crystal, symmetry, case, measured, functional, remark, mean atomic volume [Å³/atom]
LiMg2Ag, Fm-3m, uniaxial strain ε = -0.75% along [111], -, DFT-PBEsol, -, 18
chalcopyrite zinc germanium arsenide, -, under biaxial strain of -1% in the (110) plane, unstrained ZnGeAs2 (I-42d): volume 22.40 Å³/atom (diffraction), PBE+D3(BJ), -, 23
AgNiAsCl, R3m, under biaxial strain of -0.8% in the (0001) plane, -, DFT-PBEsol, -, 18
Sr2TiHfO6, Amm2, +1% biaxial strain in the (001) plane, -, DFT-PBE, -, 14
ordered Sn0.25Si0.75O2, P3, -, -, DFT (r2SCAN), -, 17
rutile tungsten dioxide, -, -, WO2 (P21/c): volume 11.09 Å³/atom (diffraction), DFT (r2SCAN), -, 11
zinc-blende gallium antimonide, F-43m, uniaxial strain ε = -1.5% along [111], -, PET-OMAD-S (machine-learned potential), -, 28
PrFe2GaPb, I4mm, -, -, DFT (LDA), not the ground state, 18
AgZr2, I4/mmm, -, volume 21.08 Å³/atom (diffraction), DFT (LDA), -, 20
B4As3Sb, Cm, under biaxial strain of -2% in the (001) plane, -, AM05, -, 14
Li4Cl3Br, P4/mmm, -, -, PET-MAD-S 1.6 (machine-learned potential), -, 18
AlBNP, P-6m2, -, -, PBE+D3(BJ), -, 14